Computed values

Task: estimate the r2SCAN result for double perovskite Ba2YTaO6 in Fm-3m, no. 225.
Answer: atomic volume 15.1 Å³/atom

Task: estimate the r2SCAN result for CaRh2O4 in Pnma, no. 62.
Answer: atomic volume 10.8 Å³/atom
Measurements on CaRh2O4 (Pnma) find a volume of 10.48 Å³/atom (diffraction).